| Compound | Space group | System | Theory | Remark | Result | expt. |
|---|---|---|---|---|---|---|
| CdCu<sub>2</sub>O<sub>4</sub>Sn | P-3m1 | - | PBEsol | - | a-axis lattice constant 3.412 Å; lattice parameter c 11.49 Å; ρ 6.055 g/cc; avg. NN distance r<sub>NN</sub> 1.899 Å; shortest O–neighbor distance in the first coordination shell 1.752 Å; largest O–ligand distance in the first coordination shell 1.851 Å | - |
| ClFK<sub>2</sub> | P4/mmm | - | PET-MAD-S 1.6 (machine-learned potential) | without LO-TO splitting | maximum zone-center phonon frequency (no LO-TO splitting) 230 cm-1 | - |
| 2H-silicon carbide | - | - | PBE | doubtful: it includes the strain energy of another functional's geometry | relative energy vs. the R3m polymorph 2.74 meV atom⁻¹ | - |
| LiNbO3-type zinc metagermanate | R3c | - | r2SCAN | - | heat of formation -1.73 eV atom⁻¹ | - |
| InAlNSb | R3m | +1.5% shear strain between [0001] and [1-100] | WC | doubtful | ⟨v<sub>F</sub>⟩ 3.973 10⁵ m/s | - |
| Al<sub>2</sub>GaN<sub>4</sub>Sc | Cm | at p = 7.5 GPa | PBEsol | - | cell volume per atom 11.3 A^3/atom | - |
| zirconium dioxide (ZrO<sub>2</sub>) | P4<sub>2</sub>/nmc | -0.5% uniaxial strain parallel to [110] | rigid-ion Morse (force field) | doubtful | lowest zone-center optical phonon frequency (negative if imaginary) 214.5 cm-1 | - |
| MoO<sub>6</sub>Te | - | ultrathin sheet, strained +4.5% along both in-plane axes | PBEsol | doubtful | valence band maximum below the vacuum level 7.51 eV | - |
| rock-salt NaF | Fm-3m | +1% uniaxial strain along [110] | GW (G0W0@PBE) | - | computed direct gap E<sub>g</sub>,dir 10.32 eV | unstrained NaF (Fm-3m): band gap 11.5 eV (approximate) |
| chalcopyrite copper gallium selenide | I-42d | - | r2SCAN | - | cell volume per atom 21.8 A^3/atom | volume 21.76 Å³/atom (293 K, diffraction) |
| Tl2Se | - | sheet | PBEsol | - | valence band maximum below the vacuum level 4.35 eV | - |
| CuLaNdO<sub>4</sub> | I4mm | -1.6% uniaxial strain parallel to [110] | MACE-MPA-0 (machine-learned potential) | - | strain energy 2.737 meV atom⁻¹; applied uniaxial stress (σ > 0 for tension) -3.831 GPa | - |